Calculated properties

Task: estimate the PBE result for SnSiC2 (P3m1, no. 156) ((0001) biaxial strain, ε = -2.4%).
Answer: unit-cell parameter a 3.268 angstrom, c 16.65 angstrom, crystallographic density D_x 5.525 g/cm3, ⟨d_NN⟩ 1.977 angstrom, shortest Si–X distance (X in the first shell) 1.857 angstrom and largest Si–ligand distance in the first coordination shell 1.983 angstrom

Task: estimate the SevenNet-l3i5 (machine-learned potential) result for galena (PbS).
Answer: isotropic aggregate V_P 3.430 km s⁻¹, transverse elastic wave velocity in the polycrystal 1.847 km s⁻¹ and θ_D^el 204.4 K
As measured, it has a longitudinal speed of sound of 3450 m/s (300 K, ultrasonic pulse-echo), a transverse speed of sound of 1910 m/s (NaCl type) and a Debye temperature of 228 K.

Q: What does PET-OMAD-S (machine-learned potential) give for Cu?
A: The average volume per atom is 11.3 Å³ per atom.
In experiments on it, the volume is 11.49 Å³/atom (180 K, diffraction).

Q: What does PET-OMAD-S (machine-learned potential) give for InGaPSb (Ima2, no. 46)?
A: The ΔE relative to the Pmm2 configuration is 3.053 meV atom⁻¹.

Task: estimate the r2SCAN result for Li2BiNbO6 (R-3, no. 148).
Answer: hole eff. mass (directional harmonic avg.) 2.164 m_e, Hill-averaged shear modulus G_H 84.51 GPa, Young's modulus (Voigt–Reuss–Hill average) 210.0 GPa, elastic constant C11 243.4 GPa and elastic constant C12 57.51 GPa

Q: What does GW (G0W0 from PBE) give for AlAs (lattice parameters set to AlP values)?
A: The calculated E_gap is 1.91 eV.
Experimentally, unstrained AlAs (F-43m) has a band gap of 2.16 eV (approximate).

Task: estimate the LDA result for TaMoAs2Cl2 (P-6m2) (remark: doubtful: it includes the strain energy of another functional's geometry).
Answer: heat of formation -0.59 eV atom⁻¹

Task: estimate the PBE result for an ultrathin sheet of MoW3Se6Te2 (uniaxial ΔL/L_0 = +2% along the in-plane direction orthogonal to a shortest lattice vector) (remark: doubtful).
Answer: ionisation energy 4.81 eV

Q: What does LDA give for BaCoF4 (Cmc21, no. 36)?
A: The maximum site-projected spin moment is 2.649 μ_B.
Experimentally, it has an ordered moment of 3.4 μB (for Co, 4.7 K).

Task: estimate the PBE result for Cu2Pt3 (P-3m1).
Answer: crystallographic density D_x 15.43 g/cm3, ⟨d_NN⟩ 2.522 angstrom, unit-cell parameter a 4.157 angstrom, c 5.122 angstrom and average Pt-site bond length (first coordination sphere) 2.717 angstrom

Task: estimate the revPBE result for Fe3ZnN (Pm-3m, no. 221).
Answer: density of states within about 0.2 eV of the Fermi energy 0.904 states/eV per atom, spin polarisation near the Fermi level -44.09 % and maximum site-projected spin moment 2.051 μ_B

Q: What does PBE give for InGaPAs (Pmm2, no. 25)?
A: The largest P–ligand distance in the first coordination shell is 2.572 angstrom.

Q: What does PBEsol give for ZrTaNb2N4 (Pmm2, no. 25) ((001) biaxial strain, ε = -1.2%)?
A: The largest Ta–ligand distance in the first coordination shell is 2.191 angstrom and the strain perpendicular to the (001) plane is 0.797 %.

Q: What does r2SCAN give for ScGaO3 (Pm-3m, no. 221)?
A: The average volume per atom is 13.1 Å³ per atom.

Task: estimate the vdW-DF2 result for NbPtTe4 (C2/m, no. 12) (remark: doubtful: it relaxed to a cell whose proportions differ from the given one's by over 8%).
Answer: average volume per atom 32.3 Å³ per atom

Task: estimate the optB86b-vdW+U result for TaWO4 (Cmmm) (at 5 GPa).
Answer: density of states within about 0.2 eV of the Fermi energy 0.471 states/eV per atom

Q: What does PBEsol give for an ultrathin sheet of MnBiSbTe4?
A: The ionisation energy is 4.47 eV.

Task: estimate the PBEsol result for hexagonal ZnSe ((0001) biaxial strain, ε_∥ = +1.5%, ε_⊥ = 0).
Answer: hole eff. mass (directional harmonic avg.) 0.231 m_e, strain energy per atom 4.295 meV atom⁻¹ and direction-averaged in-plane stress σ_ip (positive for tension) 2.175 GPa
As measured, unstrained ZnSe (zincblende, F-43m) has a hole mass of 0.6 m_e (300 K).

Task: estimate the MACE-MPA-0 (machine-learned potential) result for PdNiGe (P63/mmc, no. 194).
Answer: heat of formation -0.24 eV atom⁻¹

Q: What does revPBE give for L12 Ag3Au (Pm-3m)?
A: The density of states within about 0.2 eV of the Fermi energy is 0.304 states/eV per atom.

Q: What does MACE-MPA-0 (machine-learned potential) give for BaLaBiCl8 (C2, no. 5)?
A: The heat of formation is -2.03 eV atom⁻¹.

Q: What does PBE give for Ta3VPt9Cu3 (P-6m2)?
A: The maximum site-projected spin moment is 2.180 μ_B.

Q: What does PBE give for Ti3Nb (Amm2)?
A: The average volume per atom is 17.6 Å³ per atom.

Task: estimate the rSCAN result for BaSnO3 (Imma, no. 74) (uniaxial [001] strain of +0.8%).
Answer: calculated direct gap E_g,dir 1.588 eV
In experiments on unstrained BaSnO3 (cubic perovskite, Pm-3m), the smallest direct gap is 3.1 eV (single crystal, optical transmission).

Q: What does PBE give for IrSi (F-43m, no. 216)?
A: The density of states within about 0.2 eV of the Fermi energy is 0.374 states/eV per atom and the average Fermi velocity is 8.397 10⁵ m/s.

Q: What does PBE0 give for TiSn3S2Se6 (P3m1, no. 156)?
A: The calculated E_gap is 1.52 eV.

Q: What does PBE give for Ta5N6 (P63/mcm, no. 193) (uniaxial [11-20] strain of +1.6%)?
A: The strain energy per atom is 3.699 meV atom⁻¹ and the uniaxial stress (+ tensile, − compressive) is 6.742 GPa.

Task: estimate the LDA result for WMn (Cmmm, no. 65).
Answer: total DOS at the Fermi energy 0.938 states/eV per atom, average Fermi velocity 4.266 10⁵ m/s, spin polarisation near the Fermi level 39.66 % and maximum site-projected spin moment 1.329 μ_B

Q: What does LDA give for MoReSSe3 (P3m1)?
A: The average volume per atom is 18.8 Å³ per atom.

Q: What does PBEsol give for Mg2CdZnO4 (Pm, no. 6) ((001) biaxial strain, ε = +1%)?
A: The lowest zone-center optical phonon frequency (negative if imaginary) is 78.56 cm^-1.

Task: estimate the PBEsol result for corundum V2O3 (uniaxial [0001] strain of -2.4%).
Answer: calculated E_gap 0.00 eV
In the lab, unstrained V2O3 (phase not stated) shows a band gap of 0.6 eV (approximate, insulating phase below about 150 K).

Task: estimate the PBEsol result for ScTa (P-3m1).
Answer: density of states within about 0.2 eV of the Fermi energy 1.223 states/eV per atom and average Fermi velocity 2.209 10⁵ m/s